TlAlSe₃ in No. 9
functional: an optimally tuned hybrid (PBE-based, with a spin-orbit correction)
computed excess of the least direct gap over the band gap, by the optimally tuned hybrid: 0.08 eV

PdSeS in No. 9
functional: r2SCAN+rVV10
density: 6.28 g/cm³
cohesive energy: 3.72 eV/atom

PtHg₄ in No. 229
functional: r2SCAN
energy of formation: -0.15 eV per atom
experiment: formation enthalpy -82 kJ/mol (quoted)

GaB4N5 in P3, temperature: 300, grain: 20
functional: Boltzmann equation in PET-MAD, on a structure that the potential relaxed and DFT didn't
mean lattice thermal conductivity in grains of 20 nm at 300 K by the Boltzmann equation in a learned potential: 9.92 W/(m K)